First-principles data

* Mg2ScTa (Pmm2), -1% (001) biaxial strain: MACE-MPA-0 (machine-learned potential) energy relative to the unstrained cell 1.458 meV/atom, mean in-plane stress, positive in tension -1.147 GPa
* Mo3HfS8 (P-6m2): PET-OMAD-S (machine-learned potential) (remark: doubtful: it includes the strain energy of another functional's geometry) formation energy -1.0 eV per atom
* ordered Cd0.5Zn0.5Se0.5Te0.5 (P3m1), +3% (10-10) biaxial strain, out-of-plane dimension fixed: DFT (PBE) calculated smallest direct gap 0.388 eV
* VFeCl6, nanosheet: DFT (PBEsol) largest spin moment on one atom 3.666 μB
* Ta4FeS8 (F-43m): DFT-LDA (remark: doubtful: it includes the strain energy of another functional's geometry) formation energy -1.1 eV per atom
* Fe7Ru (P-6m2), pressurized to 4 GPa: PET-OMat-S (machine-learned potential) volume 11 Å³ per atom
* MgCdZnTe3 (P3m1): DFT (PBE) electron effective mass 0.11 electron masses
* Ca2NH (P-6m2), pressurized to 6 GPa: LAK electron effective mass 3.26 electron masses
* C, nanosheet: PW91 lowest optical phonon at the zone centre (negative if imaginary) 814.4 cm⁻¹
* PtSe2, nanosheet: HSE06 hybrid DFT calculated smallest direct gap 2.188 eV
* HfZrTiSiO8 (P2), +1% (100) biaxial strain: DFT (PBEsol) (remark: doubtful) hole mass (harmonic mean over directions) 3.063 m_e
* VSn2S3Se3 (P3m1), -1% (0001) biaxial strain: PBE+D3(BJ) magnetic moment 0.1 μB per atom
* Na4SnO4 (P-1), under uniaxial strain of -3% in the [001] direction: PET-MAD-S 1.6 (machine-learned potential) volume 15 Å³ per atom; vs experiment: unstrained Na4SnO4 (P-1): volume = 15.05 Å³/atom (293 K, diffraction)
* ZnSe (P63mc), on the lattice of ZnS: DFT-LDA calculated band gap 2.0 eV; vs experiment: unstrained ZnSe (wurtzite, P63mc): band gap = 2.83 eV
* NiCuAl (F-43m): DFT (PBEsol) formation energy 0.0 eV per atom
* ordered W0.875Mo0.125 (Pm-3): DFT (PBEsol) volume 16 Å³ per atom
* ordered Si1.5Ge0.5C (P3m1): GFN1-xTB (tight binding) (remark: doubtful: it relaxed to a cell whose proportions differ from the given one's by over 8%; without LO-TO splitting) highest zone-center phonon 704 cm⁻¹
* Ga7BN8 (Pm): DFT (PBEsol) bulk modulus 204 GPa
* MnFeNi6 (Cmmm), +1.5% (001) biaxial strain: MACE-MPA-0 (machine-learned potential) energy relative to the unstrained cell 4.178 meV/atom, mean in-plane stress, positive in tension 3.797 GPa
* FePt (R-3m): DFT (PBEsol) density of states within about 0.2 eV of the Fermi level 0.746 states/eV per atom, mean Fermi velocity 4.525 10⁵ m/s, spin polarisation near the Fermi level -50.51 %, largest spin moment on one atom 2.892 μB; vs experiment: FePt (P4/mmm): ordered moment = 2.8 μB (for Fe)
* RuW2NbO8 (Cmmm), pressurized to 3 GPa: DFT (PBEsol) volume 11 Å³ per atom
* CsMgF3 (Pm-3m): TPSS calculated band gap 7.1 eV
* ordered Sn0.5Ge0.5 (P3m1): rSCAN volume 24 Å³ per atom
* ZrCrN2 (P4/mmm): SevenNet-l3i5 (machine-learned potential) bulk modulus 227 GPa
* BAl7N8 (Pm): DFT (PBEsol) mean distance from the B site to its 4 nearest neighbours 1.690 Å
* GdAu2 (P6/mmm), pressurized to 3 GPa: MACE-MPA-0 (machine-learned potential) bulk modulus 94 GPa
* AlCu (Pm-3m): PET-MAD-S 1.6 (machine-learned potential) energy relative to the P-1 structure 44.58 meV/atom
* Pb3CdSe4 (C2/m), -1.5% (100) biaxial strain: r2SCAN meta-GGA hole mass (harmonic mean over directions) 0.254 m_e, energy relative to the unstrained cell 3.080 meV/atom, mean in-plane stress, positive in tension -1.145 GPa
* ordered Sn0.5Ge0.25Si0.25 (Pmm2): DFT (PBE) density of states within about 0.2 eV of the Fermi level 0.050 states/eV per atom
* orthorhombic RhGe: r2SCAN meta-GGA density of states within about 0.4 eV of the Fermi level 0.405 states/eV per atom
* InGa4N5 (R3m), +3% biaxial strain in the (0001) plane: DFT-LDA strain normal to the (0001) plane -1.406 %
* ordered SnS0.5Se1.5 (P-3m1): DFT-LDA density of states within about 0.4 eV of the Fermi level 0.412 states/eV per atom